DFT results

HfTiS2Se2 [Pm], sheet, 3 layers by rVV10 => cleavage energy Ecl 0.4 J/m²
In2PAs [Pmn21], (100) surface, 8.5 Å film by DFT (PBEsol) => theoretical band gap Eg 1.0 eV
Nb3Si2 (niobium silicide) [P4/mbm], Ca dopant on a Nb site (6-fold site), 1 in every 18 substituted by PET-OMat-S (machine-learned potential) => substitutional energy 1.7 eV
Y5PtTe4 [I4/mmm], (110) surface, 11.9 Å film by DFT (r2SCAN) => surface formation energy 0.5 J/m²
Zr2NiSi3 (zirconium nickel silicide) [Fmmm] by DFT (r2SCAN) => lattice parameter a 7.401 Å, cell parameter along the b axis 7.703 Å, c lattice constant 13.33 Å
Ba4Ag3Cu [Pmm2], neutral C interstitial, 32-atom cell by DFT (r2SCAN) => density of states within about 0.4 eV of the Fermi energy 0.689 states/eV per atom
MnFe2Co3Ni4 intermetallic [Pmm2] by PBEsol+DMFT => maximum long-time d-shell magnetic moment in the paramagnetic phase 2.170 Bohr magnetons, maximum instantaneous local moment of a d shell 2.551 Bohr magnetons
CoPd [P3m1] by DFT (PBEsol) => density of states within about 0.4 eV of the Fermi energy 1.054 states/eV per atom, degree of spin polarisation around EF -48.92 %, largest single-site spin moment (m_max) 1.884 Bohr magnetons [measured: CoPd (alloy, Fm-3m): ordered moment 2 μB (for Co, neutron diffuse scattering)]
CaAuZn2 intermetallic [Cmcm] by DFT (r2SCAN) => density of states within about 0.2 eV of the Fermi energy 0.523 states/eV per atom
M'-YTaO4 [P2/c], As substituting for Ta, 1 in 4 by DFT (PBEsol) => lattice parameter a 5.025 Å, cell parameter along the b axis 5.379 Å, c lattice constant 5.296 Å, mean distance between the dopant and its 6 nearest neighbours 2.017 Å, per-atom volume change ΔV/V0 -1.581 %
Mg2Cd3Se5 (magnesium cadmium selenide) [Cm], Sb dopant on a Se site (site 1 of 5), 1 in every 15 substituted by DFT (PBEsol) (remark: doubtful) => total magnetization of the cell 0.181 Bohr magnetons, largest single-site spin moment (m_max) 0.044 Bohr magnetons
K2AcLaS4 (potassium actinium lanthanum sulfide) [P2/m] by hybrid DFT (HSE06) => theoretical largest energy gap near the Fermi level 3.629 eV, theoretical energy separation between the highest filled and lowest empty states 3.629 eV